Q: What does HSE06 give for Al6AuPd5 (No. 10)?
A: The calculated band gap is 0.0 eV.

Q: What does HSE06 give for PtHfGe (No. 62)?
A: The calculated band gap is 0.0 eV.

Q: What does r2SCAN give for monoclinic ScOF (P21/c)?
A: The calculated band gap is 5.0 eV.

Q: What does HSE06 give for W2BaO6 (No. 12)?
A: The calculated band gap is 2.4 eV.

Q: What does HSE06 give for Li2CdGeS4 (Pmn21)?
A: The calculated band gap is 3.5 eV.
When it is measured, the band gap is 3.05 eV (powder, diffuse reflectance).

Q: What does HSEsol give for Sn3CuAu (110) (No. 2) (film thickness 7.6 Å)?
A: The calculated band gap is 0.0 eV.

Task: estimate the HSE06+D3(BJ) result for a sheet of HfTaNb2S8 (C2/m) (1 layer).
Answer: calculated band gap 0.0 eV

Task: estimate the HSE06 result for a sheet of ZrSn2F8 (No. 12) (thickness 1 layer).
Answer: calculated band gap 5.7 eV